Computed values

orthorhombic AlNaSe<sub>2</sub> [Fdd2, #43]; r2SCAN+rVV10; energy above competing phases -55 meV/atom
cubic PdRhZrSc [F-43m, #216]; r2SCAN meta-GGA; volume 17.7 Å³/atom
Au3InSb2 [Cmcm]; r2SCAN+rVV10; volume 22.9 Å³/atom
rhombohedral BiAlB<sub>2</sub>O<sub>6</sub> [R-3, #148]; HSE06 hybrid DFT; volume 10.2 Å³/atom
monoclinic W<sub>2</sub>PbRaO<sub>8</sub> [C2, #5]; r2SCAN meta-GGA; formation energy -2.44 eV/atom
Cu2NiSn [F-43m]; r2SCAN meta-GGA; formation energy -0.01 eV/atom [lab value: Cu2NiSn (alloy, Fm-3m): formation enthalpy -0.1461 eV/atom (298 K, tin solution drop calorimetry)]
tetragonal BaO2 [I4/mmm]; r2SCAN+rVV10; largest Brillouin figure n⁷p²/ρv 165.7 10⁻⁹ m² s/kg; change of the mean refractive index with pressure 4.55 10⁻³ per GPa; largest stress-optic coefficient 11.2 per TPa; largest acousto-optic figure of merit for longitudinal sound 12.06 10⁻¹⁵ s³/kg
Mg2PbXe [R-3m]; r2SCAN meta-GGA; magnetic moment 0.00 μB/atom
orthorhombic GaPd<sub>2</sub> [Pnma, #62], wavelength: 633, thickness: 10; r2SCAN, from the optical spectrum; plasma energy of the free electrons 4.99 eV
cubic TlPd<sub>2</sub>Y [Fm-3m, #225]; r2SCAN meta-GGA; shear modulus 30 GPa; Young's modulus 83 GPa
NaAg2Ca3O6 [C2]; the learned potential PET-MAD, at its own relaxed structure and not DFT's; volume in a learned potential, at its own relaxed structure 13.40 Å³ per atom; formation energy in a learned potential, at its own relaxed structures -1.875 eV per atom; energy above rivals in a learned potential, at its own relaxed structures 54 meV per atom
Ag2GaSe2I [Cc]; r2SCAN+rVV10; hole mass in the heaviest direction 1.22 mₑ; holes' distance to the next band at their edge 0.29 eV; electrons' least distance to the next band, among the states near their edge 1.48 eV; holes' least distance to the next band, among the states near their edge 0.18 eV
cubic ZnPt<sub>2</sub>Lu [Fm-3m, #225]; r2SCAN meta-GGA; density 15.29 g/cm³; cohesive energy 5.20 eV/atom; states at Fermi level 0.443 per eV per atom
monoclinic PdBrF [P2<sub>1</sub>, #4]; HSE06 hybrid DFT; calculated least direct gap 2.33 eV
orthorhombic RhK<sub>2</sub>P<sub>2</sub> [Cmcm, #63]; r2SCAN+rVV10; volume 23.5 Å³/atom
monoclinic TaHgF<sub>6</sub> [C2/m, #12]; HSE06, of the electrons alone, at long wavelengths; birefringence 0.150; refractive index 1.441
trigonal Hf<sub>2</sub>O [P-3m1, #164]; PET-OMAD, quasi-harmonic to first order (on a structure that the potential relaxed and DFT didn't); mean linear thermal expansion at 300 K by a learned potential 9.8 10⁻⁶/K; mean Grüneisen parameter at 300 K by a learned potential 1.93; thermal expansion along a at 300 K by a learned potential 5.7 10⁻⁶/K; thermal expansion along b at 300 K by a learned potential 5.7 10⁻⁶/K; thermal expansion along c at 300 K by a learned potential 17.9 10⁻⁶/K
monoclinic HfMgTl<sub>2</sub>Se<sub>4</sub> [C2/c, #15]; r2SCAN+rVV10; hole mass in the heaviest direction 0.59 mₑ; holes' distance to the next band at their edge 1.02 eV; electrons' least distance to the next band, among the states near their edge 0.00 eV; holes' least distance to the next band, among the states near their edge 0.93 eV; distance from the electrons' edge to the other spin's 0.00 eV; distance from the holes' edge to the other spin's 0.00 eV
monoclinic NaPH<sub>2</sub>S<sub>4</sub> [P2<sub>1</sub>, #4]; r2SCAN+rVV10; shear modulus 5.4 GPa; Young's modulus 14.4 GPa
cubic AlPd<sub>2</sub>Lu [Fm-3m, #225]; r2SCAN, from the optical spectrum; plasma energy of the free electrons 6.23 eV
rhombohedral Hf<sub>4</sub>BaS<sub>8</sub> [R3m, #160]; r2SCAN meta-GGA; magnetic moment 0.00 μB/atom
SrAg2Sn2 [I4/mmm]; r2SCAN+rVV10; formation energy -0.39 eV/atom
Nd3AgSiS7 [P63]; r2SCAN+rVV10; density 5.02 g/cm³; energy above competing phases -38 meV/atom
CsMoO2(AsO4) [Fddd]; r2SCAN meta-GGA; calculated band gap 3.00 eV